First-principles data

[DFT-HSE06] ordered YSc₀.₅In₀.₅N₂ in Cmmm, +2.4% biaxial strain in the (001) plane, other dimensions held: calculated VBM–CBM gap = 1.8 eV
[rVV10] ordered P₂Se₀.₇₅S₀.₂₅ in P1: isotropic shear modulus μ (Hill approximation) = 15.99 GPa, aggregate Young's modulus Y (VRH) = 39.33 GPa, maximum phonon frequency at Γ (simulation cell) = 475.9 1/cm, mixing energy relative to P₂Se and P₂S in the C2/m structure = 0.137 meV per atom, Poisson's ratio from the Hill-averaged bulk and shear moduli = 0.230
[DFT-PBEsol] CuAg in P6/mmm: frequency of the lowest Γ-point optical mode (negative values denote imaginary frequencies) = -66.12 1/cm
[GFN1-xTB (tight binding)] In₆NP₄As in P3m1: cell volume per atom = 25 Å^3/atom
[DFT-r2SCAN] Mg₂ZnO₃ in Immm, +1.6% uniaxial strain along [001], other dimensions held: elastic strain energy = 2.380 meV per atom, uniaxial stress σ (positive in tension) = 5.172 GPa
[r2SCAN+D3(BJ)] PtTe in R-3m, -1.2% uniaxial strain along [1-100]: frequency of the lowest Γ-point optical mode (negative values denote imaginary frequencies) = 88.69 1/cm
[PET-OMat-S (machine-learned potential)] TaPt₂ in I4/mmm (remark: without LO-TO splitting): highest Γ-point phonon frequency = 171 1/cm
[r2SCAN+D3(BJ)] CsSnCl₃ in Pnma: average electron effective mass = 0.86 m₀
[HSE06+BSE] double perovskite Sr₂AlTaO₆: lowest direct exciton binding energy = 0.748 eV, RI at 589 nm (incl. excitons) = 2.145
[DFT-HSE06] Ge₂Sn₄Se₅Te in P3m1 (remark: doubtful: it includes the strain energy of another functional's geometry): E_f = -0.3 eV per atom
[DFT-HSE06] Ti6Mo2CuNi3 in I4mm (remark: doubtful: the cell and its end members may not have kept one structure): mixing energy relative to Ti₃MoCu₂ and Ti₃MoNi₂ in the P4/mmm structure = 5.102 meV per atom
[DFT-r2SCAN] zinc-blende GaN, at 8 GPa (remark: without LO-TO splitting): highest Γ-point phonon frequency = 579 1/cm [experimental value: GaN (F-43m) at ambient pressure: highest zone-centre phonon = 552 cm⁻¹]
[DFT-r2SCAN] Cs₂Rb₂Au₂HCl in P2/m: calculated VBM–CBM gap = 2.3 eV
[DFT-PBEsol] Cd₃Al₂GaSb₃Te₃ in Cm: direction-averaged hole mass mh (harmonic mean) = 0.116 m₀, isotropic shear modulus μ (Hill approximation) = 21.14 GPa, aggregate Young's modulus Y (VRH) = 55.08 GPa, maximum phonon frequency at Γ (simulation cell) = 296.3 1/cm, mixing energy relative to CdAlSbTe and CdGaSbTe in the R3m structure = 0.966 meV per atom, Poisson's ratio from the Hill-averaged bulk and shear moduli = 0.303
[PET-MAD-S 1.6 (machine-learned potential)] Ga₆N₂P₂SbAs in P1: cell volume per atom = 18 Å^3/atom
[DFT-PBEsol] SrMgLa2 in Pmm2 (remark: without LO-TO splitting): highest Γ-point phonon frequency = 175 1/cm
[rev-vdW-DF2] HgPb₂Br₄ in C2/m: average electron effective mass = 0.25 m₀
[SG4] ZrTaSi in I4/mmm (remark: without LO-TO splitting): highest Γ-point phonon frequency = 357 1/cm
[DFT-HSE06] YScIn₂N₄ in P4/mmm (remark: without LO-TO splitting): highest Γ-point phonon frequency = 528 1/cm
[DFT-HSE06] PdNiGe₂ in Pmc2₁: cell volume per atom = 15 Å^3/atom
[DFT-PBEsol] Al₄InP₃Se₃ in Pmm2: average electron effective mass = 0.37 m₀
[vdW-DF3-opt1] BaCaAs2 in P-6m2: bulk modulus = 44 GPa
[MACE-MPA-0 (machine-learned potential)] Ti2VSi2 in P4/mbm, -1% uniaxial strain along [110]: elastic strain energy = 1.068 meV per atom, uniaxial stress σ (positive in tension) = -2.343 GPa
[DFT-HSE06] InGa2AlSb4 in P-42m, +2% biaxial strain in the (001) plane: cell volume per atom = 31 Å^3/atom